Calculated properties

We ran DFT-PBEsol on GaMgSe2I (P2/m, #10) (remark: doubtful) and found that its ε_s is 19.
When AgInCl4 (C2/m) (+1.5% biaxial strain in the (100) plane, other dimensions held) is calculated with PBE+D3(BJ), the ε_s is 7.
When fluorite-type MgF2 (Fm-3m) is calculated with DFT-PBEsol, the ε_s is 10. In experiments on MgF2 (P42/mnm), the static permittivity is 5 (bulk value).
We ran PBE+D3(BJ) on WSSe (P-6m2) (remark: doubtful) and found that its ε_s is 13.
When wurtzite AlN (P63mc) is calculated with DFT-PBE, the ε_s is 9. Measurements on it find a static permittivity of 9.14 (wurtzite, average).
We ran DFT-PBEsol on ordered Sn0.5Si0.5O2 (I-4, #82) and found that its ε_s is 5.
We ran DFT-PBE on ordered Sc0.25Al0.75N (P-43m, #215) (with the lattice vectors of GaAl3N4) and found that its ε_s is 9. As measured, Sc0.25Al0.75N (alloy, wurtzite, P63mc) has a static permittivity of 22 (film, along c, 300 K, capacitance-voltage).
When cubic perovskite RbZnF3 (Pm-3m) (+1% biaxial strain in the (110) plane) is calculated with DFT-PBEsol, the ε_s is 9.
We ran DFT-PBEsol on Ge3Si3N8 (P-6) (-1% uniaxial strain along [0001]) and found that its ε_s is 9.
We ran DFT-PBEsol on rock-salt LiCl (Fm-3m) and found that its ε_s is 11. Measurements on it find a static permittivity of 11.86 (293 K).
When ordered Mg0.5Zn0.5O (P3m1, #156) (ε_biax = +1.5% in the (0001) plane) is calculated with DFT-PBEsol, the ε_s is 8.
We ran DFT-PBE on double perovskite BYNO (ε_biax = +1.5% in the (110) plane) (remark: doubtful) and found that its ε_s is 123. In the lab, unstrained Ba2YNbO6 (Fm-3m) shows a static permittivity of 29 (ceramic, 300 K, at 4.9 GHz).
We ran DFT-PBE on strontium gallium tantalate (Sr2GaTaO6) (I4/m, #87) (ε_biax = -0.5% in the (001) plane) and found that its ε_s is 29. When unstrained Sr2GaTaO6 (phase not stated) is measured, the static permittivity is 27 (ceramic, microwave frequency).
We ran DFT-PBEsol on AlInCdO4 (R3m, #160) (ε_biax = +0.75% in the (0001) plane) (remark: doubtful) and found that its ε_s is 11.
We ran DFT-PBEsol on ordered Mg0.25Cd0.5Zn0.25S (P3m1, #156) (ε_biax = +0.5% in the (0001) plane) and found that its ε_s is 9.
We ran DFT-PBEsol on GeSi2C3 (P63mc, #186) (with the lattice vectors of TiSi2C3) and found that its ε_s is 11.
When BeZnSeTe (P3m1) is calculated with DFT-PBE (remark: doubtful), the ε_s is 10.
When alpha-lithium hexahydroaluminate (+3% [0001] uniaxial strain) is calculated with DFT-PBEsol, the ε_s is 10.
We ran DFT-PBEsol on CuAu-ordered Ga0.5Al0.5N (ε_biax = +1.5% in the (110) plane) and found that its ε_s is 10.
When rhombohedral BTO is calculated with DFT (r2SCAN), the ε_s is 39. Experimentally, it has a static permittivity of 500 (trigonal perovskite, 173 to 203 K, approximate, below 100 MHz).
We ran DFT-PBEsol on lithium hydroxide (LiOH) (R3m, #160) ([0001] axis strained by -4.5%, remaining dimensions unchanged) and found that its ε_s is 8.
We ran DFT-PBE on HfSiO4 (F-43m) (+1% biaxial strain in the (111) plane) and found that its ε_s is 4. As measured, unstrained HfSiO4 (amorphous) has a static permittivity of 15.
We ran DFT-PBEsol on ordered InCl0.5Br0.5 (R-3m, #166) (remark: doubtful) and found that its ε_s is 31.
We ran DFT-PBE on cubic BaZrO3 (Pm-3m) (+2% biaxial strain in the (111) plane, other dimensions held) and found that its ε_s is 167. Experiment gives unstrained BaZrO3 (perovskite, Pm-3m) a static permittivity of 43 (298 K).
We ran DFT-PBEsol on ordered Ge0.5Si0.5O2 (Cmmm, #65) (ε_biax = +2% in the (001) plane) and found that its ε_s is 14.
When NaCl-type sodium hydride (+2.4% [001] uniaxial strain) is calculated with PBE+D3(BJ), the ε_s is 9.
We ran DFT (r2SCAN) on titania (TiO2) (P6222, #180) and found that its ε_s is 8. Measurements on TiO2 (phase not stated) find a static permittivity of 100 (same at 1 MHz).
When ordered Sn0.25Ge0.25Si0.5O2 (Immm, #71) (applied [001]–[100] shear of +4.5%) is calculated with DFT-PBEsol, the ε_s is 15.
We ran DFT-PBE on ZnCd2S3 (Imm2, #44) (at 1.5 gigapascals) (remark: doubtful) and found that its ε_s is 10.
We ran DFT-PBE on ordered Mg0.2Cd0.4Zn0.4S (R3m, #160) (at 2 gigapascals) and found that its ε_s is 9.
When perovskite sodium magnesium fluoride (Pnma, #62) (ε_biax = +0.75% in the (001) plane) is calculated with DFT-PBEsol, the ε_s is 8.
We ran DFT-PBEsol on MgCdS2 (R3m) (+1.5% biaxial strain in the (10-10) plane) and found that its ε_s is 8.